{"formula": "ordered Ta1.5Nb0.5O5", "sg": "Pmm2, no. 25", "case": "(100) in-plane biaxial strain of -1%", "xc": "PBEsol", "hole effective mass m_h* harmonically averaged over directions [mₑ]": 1.775, "strain energy per atom [meV atom⁻¹]": 4.473, "mean in-plane normal stress in the tension-positive convention [GPa]": -5.972}
{"formula": "MnFe3", "sg": "P4/mmm, no. 123", "xc": "PBE", "remark": "doubtful: it includes the strain energy of another functional's geometry", "E_form [eV per atom]": 0.1}
{"formula": "SrCaHfTaO6", "sg": "I-4, no. 82", "xc": "MACE-MPA-0 (machine-learned potential)", "E_form [eV per atom]": -3.2}
{"formula": "vacancy-ordered double perovskite Cs2WCl6", "xc": "r²SCAN", "Poisson's ratio (Voigt–Reuss–Hill average)": 0.288, "polycrystalline P-wave velocity [km/s]": 2.303, "aggregate shear-wave velocity V_S [km/s]": 1.256, "elastic Debye temperature θ_D [K]": 133.9}
{"formula": "ilmenite-type KSbO3", "xc": "r²SCAN", "remark": "doubtful", "hole effective mass m_h* harmonically averaged over directions [mₑ]": 5.246}
{"formula": "zinc-blende BP", "case": "(111) in-plane biaxial strain of -4.5%", "xc": "PBEsol", "volume per atom [Å^3/atom]": 11, "experimental value": "unstrained BP (F-43m): volume 11.68 Å³/atom (diffraction)"}
{"formula": "HfZrNbN3", "sg": "I4mm, no. 107", "case": "(001) in-plane biaxial strain of -0.8%", "xc": "PET-MAD-S 1.6 (machine-learned potential)", "strain energy per atom [meV atom⁻¹]": 2.646, "mean in-plane normal stress in the tension-positive convention [GPa]": -4.746}
{"formula": "Pt2AgCu5", "sg": "Cmmm, no. 65", "xc": "SevenNet-l3i5 (machine-learned potential)", "volume per atom [Å^3/atom]": 14}
{"formula": "2H-WSe2", "sg": "P63/mmc, no. 194", "case": "(0001) in-plane biaxial strain of -1.5%", "xc": "PBE+D3(BJ)", "ε_zz (z normal to the (0001) plane) [%]": 0.606}
{"formula": "ordered NbMoSe2.5Te1.5", "sg": "Pm, no. 6", "xc": "r2SCAN+D3(BJ)", "E_form [eV per atom]": -0.7}
{"formula": "In8Te4Se3S", "sg": "P3m1", "xc": "PBE+D3(BJ)", "E_form [eV per atom]": -0.4}
{"formula": "SrTiO3", "sg": "P63/mmc, no. 194", "case": "(0001) in-plane biaxial strain of +1.2%", "xc": "rigid-ion Morse (force field)", "volume per atom [Å^3/atom]": 13, "experimental value": "unstrained SrTiO3 (Pm-3m): volume 11.91 Å³/atom (diffraction)"}